Zr8CoPd8Pb7Bi (R3m) by r²SCAN (remark: the magnetic order is undecided) → largest atomic moment 1.83 μB, magnetisation 0.04 T, size of the spin polarisation at Fermi level 7 %, lead of parallel spins over the best other order -1 meV per magnetic atom
NaMoRe₂O₆ (P1̄, triclinic), no spin by r²SCAN → volume 11.7 Å³/atom
LaVO3 (Pnma) by r2SCAN+U → largest atomic moment 1.47 μB, magnetisation 0.00 T, lead of parallel spins over the best other order -25 meV per magnetic atom; vs measured: ordered moment = 1.3 μB (distorted perovskite, for V, neutron scattering)
VH (Cccm) by r²SCAN → density 5.18 g/cm³, cohesive energy 3.78 eV/atom, states at Fermi level 0.086 per eV per atom; vs measured: VH (phase not stated): density = 5.4 g/cm³
RuIrTaSe₆ (Cm, monoclinic) by r2SCAN+rVV10 → density 8.84 g/cm³, energy above competing phases 204 meV/atom, cohesive energy 4.79 eV/atom, states at Fermi level 0.46 per eV per atom
Co₄Ge₅ (P4̄c2, tetragonal) by r²SCAN → energy of formation -0.02 eV/atom
RbMnO₂ (I4̄2d, tetragonal) by a test of r2SCAN+U's magnetic order (no splitting calculated) → mean altermagnetic splitting in HSE06 0.000 eV
MnZrSe₃ (I4₁/amd, tetragonal) by r2SCAN+rVV10 → volume 24.8 Å³/atom
Ba₃Sm₄O₉ (R3, rhombohedral) by r2SCANh (remark: 4f levels left out) → calculated least direct gap 4.80 eV
Zn₂SeS (Pna2₁, orthorhombic) by G0W0@r2SCAN → electrons' onset of fast impact ionisation by G0W0 8.1 eV, holes' onset of fast impact ionisation by G0W0 12.5 eV, lifetime of electrons 15 eV above the conduction bottom by G0W0 0.68 fs, calculated band gap by G0W0, as the ionisation rates use it 3.16 eV
SrTiO₂ (Cmcm, orthorhombic) by r2SCAN+U → density 4.44 g/cm³, energy above competing phases 191 meV/atom
Ba₂NiPdO₅ (P2₁/c, monoclinic) by r2SCAN+U → density 6.10 g/cm³, energy above competing phases 51 meV/atom
Mn2HTeBr (C2) by r2SCAN+rVV10 → shear modulus 13 GPa, Young's modulus 36 GPa
CaBi₂SiO₆ (P2₁2₁2₁, orthorhombic) by r2SCAN+rVV10 → energy of formation -2.34 eV/atom
CuSi₂O₅ (C2/m, monoclinic) by r2SCAN+U+rVV10 → density 2.91 g/cm³, energy above competing phases 66 meV/atom
Mn₃Al₁₀ (P6₃/mmc, hexagonal), (101̄2) facet by r²SCAN → surface energy 1.48 J/m2
Pr₃Ru₂O₈ (P4/mmm, tetragonal) by r²SCAN (remark: 4f moments left out) → net moment 0.00 μB/atom
TlCrTe2 (P-3m1) by r²SCAN (remark: the magnetic order is undecided) → largest atomic moment 3.26 μB, magnetisation 0.30 T, size of the spin polarisation at Fermi level 72 %, lead of parallel spins over the best other order 0.0 meV per magnetic atom
Nb₂V₁₀Au₃Hg (Fmm2, orthorhombic) by r²SCAN → volume 15.4 Å³/atom
TiTa₂W₂B₄C₃ (P6̄m2, hexagonal) by HSE → bulk modulus in HSE06 344 GPa, shear modulus in HSE06 280 GPa, Young's modulus in HSE06 660 GPa
CaCd7Al4As4S8 (R3m) by r2SCAN+rVV10 → density 4.22 g/cm³, energy above competing phases 38 meV/atom, cohesive energy 3.48 eV/atom
Mn₂Si (F4̄3m, cubic) by r²SCAN → volume 15.1 Å³/atom
MgSc₄ON₄ (I4/m, tetragonal) by HSE → calculated least direct gap 2.38 eV
rutile-type ZrO2 (P42/mnm) by HSE → calculated band gap 5.21 eV; vs measured: ZrO2 (P21/c): band gap = 5.5 eV